Simulation summary

ZnAgCu2 (P4/mmm, tetragonal) / r2SCAN+rVV10 / density of states within about 0.2 eV of the Fermi level 0.274 states/eV per atom
InAu3Sb2 (I4/mmm, tetragonal) / LDA / density of states within about 0.2 eV of the Fermi level 0.416 states/eV per atom
Ta2WS5Te (P3m1, trigonal) / GGA-PBEsol (remark: doubtful: it includes the strain energy of another functional's geometry) / formation energy -0.91 eV per atom
Au2GeSTe2 (P3m1, trigonal) / r²SCAN / density of states within about 0.2 eV of the Fermi level 0.463 states/eV per atom
NiRh4 (I4/m, tetragonal) / SG4 / density of states within about 0.2 eV of the Fermi level 1.491 states/eV per atom
HfPS (P4/nmm, tetragonal) / r²SCAN / resistivity at 300 K 33.3 μΩ cm
Sn2ZrHfAs2 (P4mm, tetragonal) / SevenNet-l3i5 (machine-learned potential) / bulk modulus 111 GPa
CuNiLaCa (Amm2, orthorhombic), [001] axis strained uniaxially by -1.5% / r²SCAN / volume 23.1 Å³ per atom
2H-MoTe2 (P63/mmc) / r2SCAN+rVV10 (remark: without LO-TO splitting) / highest zone-center phonon frequency 293 cm⁻¹ [measured: highest zone-centre phonon 290 cm⁻¹ (micro-Raman)]
ordered Ta1.5Nb0.5Mo (P4/mmm, tetragonal) / PBEsol+DMFT / largest lasting moment of a d shell in the paramagnet 0.145 μB / largest instantaneous moment of a d shell 1.740 μB / mass enhancement of the quasiparticles 1.067
AgYBaSTeSe (Cmc21, orthorhombic) / GGA-PBEsol / longitudinal speed of sound in a polycrystal 3.832 km/s / transverse speed of sound in a polycrystal 2.192 km/s / elastic Debye temperature 243.4 K
NbTaTi2C4 (Pmmm, orthorhombic) / BEEF-vdW / density of states within about 0.2 eV of the Fermi level 0.319 states/eV per atom
AlCu2BaS4 (I-42m, tetragonal) / GGA-PBEsol / volume 20.2 Å³ per atom
NaSbO2 (C2/c, monoclinic) / r²SCAN / volume 15.3 Å³ per atom
chalcostibite CuSbS2, [100] axis strained uniaxially by -1.5% / r²SCAN / lowest optical phonon at the zone centre (negative if imaginary) 34.01 cm⁻¹ / mean lattice thermal conductivity at 300 K 3.197 W/(m K) / mean lattice thermal conductivity at 300 K with a single isotope of each element 3.207 W/(m K) [measured: unstrained CuSbS2 (Pnma): thermal conductivity 1.5 W/(m K) (300 K)]
Al3Cu2 (P-3m1, trigonal), [11-20] axis strained uniaxially by -1% / r²SCAN / lattice constant a 4.106 Å / lattice constant c 4.996 Å / density 4.771 g/cm³ / mean distance to the nearest neighbour 2.456 Å / shortest distance from Cu to its first shell of neighbours 2.447 Å / longest distance from Cu to its first shell of neighbours 2.896 Å [measured: unstrained Al3Cu2 (τ3, P-3m1): a = 4.106, c = 5.094 Å]